First-principles data

compound	symmetry	case	method	remark	highest-frequency Γ mode without LO–TO splitting [cm^-1]	measured
Ba2 O6 Os1	P-3m1, trigonal	-	r²SCAN	without LO-TO splitting	808	-
Al3 As2 In1 P2	P3m1, trigonal	-	HSE	without LO-TO splitting	454	-
Au3 Pb1 Sr2	R-3m, rhombohedral	on the lattice of Sr2Au3Ge	HSE	without LO-TO splitting	172	-
AgPt	P4/nmm	-	r²SCAN	without LO-TO splitting	179	-
In1 Sc1 Te3	P21/m, monoclinic	-	r²SCAN	without LO-TO splitting	246	-
zinc-blende CdTe	F-43m	-1.6% uniaxial strain along [110]	DFT-LDA	without LO-TO splitting	153	unstrained CdTe (F-43m): highest zone-centre phonon = 141 cm⁻¹ (Raman scattering)
Mg1 Pb2 Sn1 Te4	R3m, rhombohedral	+2% biaxial strain in the (11-20) plane, other dimensions held	HSE	without LO-TO splitting	194	-
As1 In6 N1 P4	R3, rhombohedral	-1% biaxial strain in the (0001) plane	SevenNet-l3i5+D3(BJ) (machine-learned potential)	without LO-TO splitting	386	-
F6 In1 La1	Fm-3m, cubic	-	vdW-DF3-opt1	without LO-TO splitting	582	-
Se1 Te1 Zr1	P63mc, hexagonal	-	r2SCAN+D3(BJ)	without LO-TO splitting	239	-
Al1 As2 Ga1 In2 Sb2	Pm, monoclinic	-	GGA-PBEsol	without LO-TO splitting	324	-
Ag1 Hg1 Li1 Si1 Te4	I-4, tetragonal	-	SevenNet-l3i5 (machine-learned potential)	without LO-TO splitting	337	-
S2 Te1 Zn3	P3m1, trigonal	-	PET-OMat-S+D3(BJ) (machine-learned potential)	without LO-TO splitting	329	-
Cu3 Ti1	Fm-3m, cubic	on the lattice of VCu3	HSE	without LO-TO splitting	295	-
copper monosulfide	P63mc, hexagonal	+2.4% biaxial strain in the (0001) plane, other dimensions held	PET-OMat-S (machine-learned potential)	without LO-TO splitting	289	CuS (P63/mmc): highest zone-centre phonon = 475 cm⁻¹ (film, Raman spectroscopy)
Al1 Au2 Mg1	Cm, monoclinic	-	GGA-PBEsol	without LO-TO splitting	312	-
C5 Hf1 Mo2 Si2	P3m1, trigonal	on the lattice of TiMo2Si2C5	GGA-PBEsol	without LO-TO splitting	828	-
Al6 Nb1 Ni4 W1	C2/m, monoclinic	-	HSE	without LO-TO splitting	445	-
Cu1 Mn1 Zn6	P4/mmm, tetragonal	+2% biaxial strain in the (001) plane	GGA-PBEsol	without LO-TO splitting	232	-
In2SSe2	C2/m	-	PET-MAD-S 1.6 (machine-learned potential)	without LO-TO splitting	267	-
Al2GeS	I-42d	-1.5% biaxial strain in the (110) plane	GGA-PBEsol	without LO-TO splitting	394	-
Cu3 S3 Ta1 Te1	R3m, rhombohedral	+1.12% shear strain between [0001] and [1-100]	HSE	without LO-TO splitting	427	-
As1 Ca2 Rh3	R-3m, rhombohedral	-0.5% biaxial strain in the (0001) plane	GGA-PBEsol	without LO-TO splitting	280	-
CaCr2As2	P-3m1	-	PET-OMat-S (machine-learned potential)	not the ground state; without LO-TO splitting	221	-
Ga1 Ti3 Zn2	P4/mmm, tetragonal	-1.5% biaxial strain in the (001) plane	GGA-PBEsol	without LO-TO splitting	269	-
β-bismuth tetratitanate	-	+2% biaxial strain in the (001) plane	HSE	without LO-TO splitting	912	-
Mo3 Pt1 Rh2	P-6m2, hexagonal	on the lattice of Mo3Rh2Ni	GGA-PBEsol	without LO-TO splitting	246	-
WRuCu2	I-4m2	-	GGA-PBEsol	without LO-TO splitting	247	-
Ag1 Pt1 Sc2	P4/mmm, tetragonal	on the lattice of Sc2NiAg	GGA-PBEsol	without LO-TO splitting	274	-
Li4SrSb2	R-3m	+4.5% shear strain between [1-100] and [0001]	rev-vdW-DF2	without LO-TO splitting	397	-
Ag1 Ga1 Se1 Te1	Cc, monoclinic	at 6 GPa	GGA-PBEsol	without LO-TO splitting	266	-
Hf1 Mo2 Ta1 W4	P-4m2, tetragonal	-	GGA-PBEsol	without LO-TO splitting	236	-